Calculated properties

Formula, Space group, Case, measured, Method, Remark, Result
Sc3Al2N5, Immm, "(010) surface, 6.6 Å film", -, PET-OMat-S+D3(BJ) (machine-learned potential), -, surface formation energy 1.57 J m-2
MoNiSi, #216, "neutral point defect Vac_Ni, 24-atom cell", -, LDA, -, N(E) within ~0.4 eV of E_F 0.952 states/eV per atom; total spin magnetic moment of the cell 0.000 Bohr magnetons; largest on-site spin moment 0.000 Bohr magnetons
CuCrS2, R3m, "neutral Cr vacancy, under +3% of biaxial strain in the (0001) plane, 28-atom cell", "CuCrS2 (R3m): band gap = 0.83 eV (nanostructure, UV-vis-NIR absorption)", B3LYP, "doubtful: the moment doesn't fit the electron count, so bands are partly filled on this k-mesh", computed widest gap in the density of states around E_F 1.011 eV; computed energy separation between the highest filled and lowest empty states 0.000 eV; total spin magnetic moment of the cell 15.5 Bohr magnetons; largest on-site spin moment 2.997 Bohr magnetons
RuTi, -, "(110) film, about 9 Å thick, with Nb for the outermost Ti", -, PBE, -, N(E) within ~0.2 eV of E_F 0.616 states/eV per atom
NiGe, -, "(001) film, about 9 Å thick, with Al for the outermost Ge", -, PBE, -, WF 4.01 eV
Cd2AsI, #160, -, -, MS2, doubtful: the gap is so narrow that the bands may be crossed or inverted, computed minimum direct band gap 0.046 eV
lithium antimonate (LiSbO3), #148, "(11-20)-oriented surface, 5.2 Å film", -, r²SCAN+D3(BJ), -, E_vac − E_VBM 7.31 eV
Ba3SrF8, #221, -, -, PBE, doubtful: it includes the strain energy of another functional's geometry, "energy of mixing ΔE_mix (reference states: BaF2 and SrF2, both in space group Fm-3m) 11.39 meV atom⁻¹"
RhCo, C2/m, -, -, r2SCAN, -, N(E) within ~0.2 eV of E_F 0.821 states/eV per atom; average Fermi velocity 3.632 10⁵ m/s; spin polarization ratio near the Fermi energy -49.27 %; largest on-site spin moment 2.137 Bohr magnetons
(100) ThRu2Ge2 surface, #139, 4.2 Å film, -, PBEsol, -, surface formation energy 1.83 J m-2
(110) Ti2GaAl surface, #47, 6.9 Å film, -, PBE, -, N(E) within ~0.2 eV of E_F 1.146 states/eV per atom
(001) lacunar spinel V4GaS8 surface, #216, 4.9 Å film, -, r2SCAN, -, net spin moment 0.38 μB per atom
CuAg3Cl4, #215, "point defect Zn_Cu, 1 in 4", -, PET-OMat-S+D3(BJ) (machine-learned potential), -, ΔE_sub -0.48 eV
(100) BSbO4 surface, #82, 12.0 Å film, -, HSE06@PBE, -, computed minimum direct band gap 4.439 eV
TaNbP2, Imm2, "(010) surface, 10.0 Å film", -, PET-MAD-S 1.6 (machine-learned potential), -, surface formation energy 2.78 J m-2
AuZnGa, P31m, -, -, r²SCAN+SOC, -, N(E) within ~0.4 eV of E_F 0.272 states/eV per atom
HfTiNbN3, #44, "neutral point defect Vac_Hf, 30-atom cell", -, PBEsol, -, N(E) within ~0.4 eV of E_F 0.357 states/eV per atom
TiNb2CN2, Imm2, -, -, PET-MAD-S 1.6 (machine-learned potential), -, Hill shear modulus 137.2 GPa; E_Hill 352.7 GPa; Poisson's ratio (Hill) 0.286; polycrystalline longitudinal sound velocity 8.010 km/s; polycrystalline transverse sound velocity 4.387 km/s; Debye characteristic temperature from elastic data 662.4 K
TiCo, Pm-3m, "(110) surface, 4.1 Å film", -, r2SCAN, doubtful, N(E) within ~0.2 eV of E_F 0.721 states/eV per atom; spin polarization ratio near the Fermi energy 17.33 %; largest on-site spin moment 0.877 Bohr magnetons
Mn3Ir, P63/mmc, "(10-10) surface, 4.5 Å film", -, PBE, doubtful, ⟨d_NN⟩ 2.388 Å; film thickness (nucleus to nucleus) 2.830 Å; shortest interatomic distance d_min 2.338 Å
Ge2N2O, Cmc21, "(010) surface, 5.8 Å film", -, HSE06, -, computed bandgap energy 2.76 eV
(10-10) wurtzite cadmium telluride surface, -, 12.1 Å film, "CdTe (cubic, F-43m): electron affinity = 4.28 eV", HSE06@PBE, -, conduction band minimum below the vacuum level 3.91 eV
WMoSe2Te2, #187, "neutral point defect Te_Se, 24-atom cell, from the pure elements", -, PET-OMAD-S (machine-learned potential), doubtful: it includes the strain energy of another functional's geometry, ΔE_f 0.58 eV
Ti2AsPCl2, #6, -, -, PBE+D3(BJ), -, average spacing between neighboring layers 5.855 Å
zinc thiogallate (ZnGa2S4), #166, "2D form, 1 layer", -, r²SCAN+D3(BJ), -, conduction band minimum below the vacuum level 3.71 eV
(11-20) In5P2As3 surface, #160, 6.5 Å film, -, PBE, -, ⟨d_NN⟩ 2.605 Å; film thickness (nucleus to nucleus) 4.907 Å; shortest interatomic distance d_min 2.543 Å
radium (Ra), -, "slab cut parallel to the (110) plane, about 11 Å thick, with Mo for the outermost Ra", -, PBEsol, -, WF 3.74 eV
WC-type niobium mononitride, -, under -0.8% of biaxial strain in the (0001) plane, -, r2SCAN, -, N(E) within ~0.4 eV of E_F 0.096 states/eV per atom
YInSc2Al2N6, #5, -, -, HSEsol, -, computed bandgap energy 2.65 eV
(110) TaNbRu2 surface, #123, 4.3 Å film, -, r2SCAN, -, WF 4.41 eV
Sc2InN3, #11, -, -, PBEsol, -, cell parameter a 5.518 Å; b-axis length 3.216 Å; cell length c 7.842 Å; crystallographic density D_x 5.888 g/cm3; ⟨d_NN⟩ 2.222 Å; β (conventional cell) 90.50 degrees
(100) LaSn2 surface, #65, 9.1 Å film, -, PBEsol, -, ⟨d_NN⟩ 3.082 Å; film thickness (nucleus to nucleus) 7.540 Å; shortest interatomic distance d_min 2.955 Å